{"formula": "Ta3Rh5", "sg": "Cmmm, No. 65", "case": "+1.6% biaxial strain in the (001) plane, other dimensions held", "xc": "WC", "calculated band gap [eV]": 0.00}
{"formula": "Ta2ZrSi2C5", "sg": "P3m1", "xc": "PET-MAD-S 1.6 (machine-learned potential)", "E_form [eV/atom]": -0.16}
{"formula": "ScSi2 (scandium disilicide)", "sg": "Cmcm, No. 63", "expt.": "ScSi2 (P6/mmm): volume 15.02 Å³/atom (diffraction)", "xc": "DFT (PBEsol)", "volume [Å3/atom]": 16.2}
{"formula": "MnZn3Se4", "sg": "P-42m, No. 111", "xc": "hybrid DFT (HSE06)", "largest on-site spin moment [μB]": 4.465}